Calculated properties

[r2SCAN+rVV10] Bi₂AlSe₂BrCl₄ (space group No. 2): volume = 27.7 Å^3/atom [expt.: volume 28.38 Å³/atom (293 K, diffraction)]
[r²SCAN] strontium bromapatite (Sr₅(PO₄)₃Br): formation energy from the elements = -3.13 eV/atom
[HSE] Cs₂LiGaF₆ (space group No. 164): volume = 17.6 Å^3/atom [expt.: volume 17.20 Å³/atom (diffraction)]
[GGA-PBE] LiSrBi (space group No. 62): formation energy from the elements = -0.85 eV/atom
[DD-r2SCANH with spin-orbit coupling] CsRbF₂ (space group No. 166): DD-r²SCANH Eg(min. direct) − Eg(fundamental) = 0.34 eV
[r²SCAN] NiAs-type manganous oxide (space group No. 194): volume = 10.8 Å^3/atom [expt.: MnO (Fm-3m): volume 10.98 Å³/atom (diffraction)]
[r²SCAN] U₂GeAsTe₂ (space group No. 131): volume = 25.9 Å^3/atom
[GGA-PBE] ErCo₄B₄ (space group No. 137): ρ = 8.56 g/cm^3, decomposition energy ΔEd (compound minus competing phases) = 6 meV per atom, total DOS at the Fermi energy = 0.65 per eV per atom
[r²SCAN] CsCdTl3 (space group P4/nmm): formation energy from the elements = -0.10 eV/atom
[PBEsol+DMFT on the frontier bands at 600 K, paramagnetic] Na2CoTeO6 (space group R3), kelvin: 600: paramagnetic DMFT energy gap in a low-energy model of the frontier bands = 1.6 eV, long-time local moment mz (frontier-band DMFT, PM phase) = 1 μB, instantaneous on-site magnetic moment along a single axis from dynamical mean-field theory applied to the frontier bands = 1.01 μB
[r2SCAN linear response, Monte Carlo] vanadous chloride (VCl₂) (space group No. 51): T_N (linear response) = 277 K [expt.: VCl2 (P-3m1): Néel temperature 35.8 K]
[r²SCAN] Cu₃Mn₂O₆ (space group No. 12): formation energy from the elements = -1.38 eV/atom